Simulation summary

Pd4Ni2Ge3 in Amm2 / DFT-PBE / formation energy per atom -0.38 eV/atom
cubic WO3 / LAK (remark: doubtful: it includes the strain energy of another functional's geometry) / formation energy per atom -2.33 eV/atom; vs experiment: formation enthalpy -2.18 eV/atom (ReO3 type)
Ag3 B1 Y1 in Pm-3m, no. 221 / PET-OMat-S (machine-learned potential) / formation energy per atom 0.11 eV/atom
ZrTe2 in Pa-3 / PBE+D3(BJ) / formation energy per atom -0.59 eV/atom; vs experiment: ZrTe2 (P-3m1): formation enthalpy -294.1 kJ/mol (powder, 298.15 K, fluorine combustion calorimetry)
Ge1 O7 Si1 Y2 in Pm, no. 6 / BLYP (remark: doubtful: it includes the strain energy of another functional's geometry) / formation energy per atom -2.98 eV/atom
ordered Zr0.75Ti0.25Si in Pm, no. 6 / DFT-PBEsol / formation energy per atom -0.96 eV/atom
cristobalite-type GeO2 in P41212, no. 92 / DFT-PBE (remark: doubtful: it includes the strain energy of another functional's geometry) / formation energy per atom -1.59 eV/atom; vs experiment: GeO2 (phase not stated): formation enthalpy -131.7 kcal/mol (298 K)
PbSi2C2Sn in Imm2 / DFT-r2SCAN / formation energy per atom 0.30 eV/atom